Compound, Space group, System, Functional, Remark, Result, experiment
rock-salt LaSe, "Fm-3m, cubic", -, PBEsol, -, average DOS within approximately ±0.2 eV of the Fermi level 0.607 states/eV per atom; mean magnitude of the group velocity on the Fermi surface 6.720 10⁵ m/s; arithmetic mean of the Voigt and Reuss shear moduli 34.94 GPa; VRH Young's modulus 91.15 GPa; elastic modulus C11 195.3 GPa; elastic modulus C12 18.86 GPa, -
InGaN2, P3m1, +2.4% biaxial strain in the (0001) plane, PBE, -, energy relative to the unstrained structure 13.12 meV/atom; average in-plane stress (tensile positive) 6.353 GPa; directional harmonic mean hole mass ⟨1/m_h*⟩⁻¹ 0.141 m0, -
cubic thallium sodium rhodium fluoride (Tl2NaRhF6), "Fm-3m, cubic", -, HSE06, -, calculated E_gap 3.98 eV, -
trigonal intermetallic Ag2CuRu, "P3m1, trigonal", -, PET-OMat-S (machine-learned potential), without LO-TO splitting, ω_max(Γ) 224 cm⁻¹, -
beta-tin Si, "I41/amd, tetragonal", -, PBEsol, -, bulk elastic modulus 115 GPa, "Si (diamond, Fd-3m): bulk modulus = 98.8 GPa"
hcp Li, -, -, r²SCAN, -, volume per atom 21.0 A^3/atom, "volume = 21.34 Å³/atom (78 K, diffraction)"
zinc-blende InAs, "F-43m, cubic", -, PET-OMAD-S (machine-learned potential), -, polycrystalline longitudinal sound velocity 4.003 km/s; v_t (polycrystal) 2.172 km/s; θ_D from the mean sound velocity 236.9 K, "longitudinal speed of sound = 4.28 km/s, transverse speed of sound = 2.35 km/s, Debye temperature = 249 K (bulk value)"
antifluorite Na2Te, -, at 1.5 GPa, HSE06@PBE, -, calculated E_gap 3.04 eV, -
WMoAgAl5, P4/mmm, -, PBEsol, doubtful, average DOS within approximately ±0.2 eV of the Fermi level 0.157 states/eV per atom, -
MoP, P-6m2, "+1.5% uniaxial strain along [1-100], other dimensions held", PBEsol, -, resistivity ρ at 300 K 10.7 uOhm cm, -
rhombohedral GeSe, R3m, -, PET-OMAD-S (machine-learned potential), -, volume per atom 22.0 A^3/atom, GeSe (Pnma): volume = 22.57 Å³/atom (diffraction)
K2Te, Fm-3m, -, GW (G0W0 from PBE), -, calculated minimum direct band gap 3.792 eV, -
rock-salt TiC, Fm-3m, at 12 GPa, PET-OMAD-S (machine-learned potential), -, volume per atom 9.5 A^3/atom, TiC (Fm-3m) at ambient pressure: volume = 10.13 Å³/atom (diffraction)
tetragonal scandium gallium nitride (Sc2GaN3), "I4/mmm, tetragonal", -, GLLB-SC, -, calculated E_gap 1.89 eV, -
cubic intermetallic Ga3Pt, "Pm-3n, cubic", -, PBEsol, -, average DOS within approximately ±0.2 eV of the Fermi level 0.393 states/eV per atom, -
sphalerite (ZnS), -, -, PBEsol, -, orientation-averaged phonon thermal conductivity at 300 K 42.62 W/(m·K); direction-averaged lattice contribution to the thermal conductivity at 300 K with every element isotopically pure 49.48 W/(m·K), "thermal conductivity = 0.27 W/(cm K) (cubic, 300 K)"
tetragonal calcium palladium silicide (CaPd2Si2), "I4/mmm, tetragonal", same cell size and shape as CaNi2Si2, r²SCAN, -, ρ_0 × λ (∥ c) 10.75 10⁻¹⁶ Ω m², -
delta-WC, -, -, r²SCAN, -, "ρ_ab (phonon-limited, 300 K) 12.93 uOhm cm; e-ph resistivity at 300 K (I ∥ c) 12.65 uOhm cm; total EPC strength λ 0.159; electronic MFP λ_e (T = 300 K) 25.12 nm", "resistivity = 20 μΩ cm (δ-WC, hexagonal), resistivity = 19 μΩ cm"
zinc-blende ZnSe, -, -, PBEsol, -, calculated minimum direct band gap 1.239 eV, band gap = 2.7 eV (bulk)
tetragonal intermetallic NbIr2Al, "P4/mmm, tetragonal", -, WC, -, average DOS within approximately ±0.2 eV of the Fermi level 0.461 states/eV per atom; mean magnitude of the group velocity on the Fermi surface 6.679 10⁵ m/s, -
cubic SrF2, Fm-3m, -, PBEsol, -, directional harmonic mean hole mass ⟨1/m_h*⟩⁻¹ 2.115 m0; arithmetic mean of the Voigt and Reuss shear moduli 34.49 GPa; VRH Young's modulus 89.58 GPa; elastic modulus C11 126.1 GPa; elastic modulus C12 48.23 GPa, "shear modulus = 35 GPa (298 K, ultrasonic pulse superposition), Young's modulus = 89 GPa, C11 = 123.5 GPa (fluorite, single crystal, 300 K, ultrasonic), C12 = 44.6 GPa (at room temperature, on a single crystal)"
trigonal vanadium molybdenum aluminum nitride (V3MoAl2N2), "P3m1, trigonal", -, r²SCAN, -, average DOS within approximately ±0.2 eV of the Fermi level 0.679 states/eV per atom, -
cubic titanium platinum silicide (TiPtSi), "F-43m, cubic", -, PBEsol, -, volume per atom 16.6 A^3/atom, -
KF, Fm-3m, -, HSE06@PBE, -, calculated E_gap 8.44 eV, "band gap = 11.0 eV (rock-salt, approximate)"